Benchmark for Tb2BiO2 (I4/mmm)

Lattice constant c. Calculations give 13.23 Å with DFT (PBEsol) and 13.65 Å with DFT (PBE). Experiment gives 13.317 Å (ThCr2Si2 type), 13.326 Å (pristine, no excess oxygen) and 13.32 Å (powder).

Lattice constant a. Calculations give 3.924 Å with DFT (PBE) and 3.848 Å with DFT (PBEsol). Measurements give 3.896 Å (ThCr2Si2 type) and 3.896 Å (powder).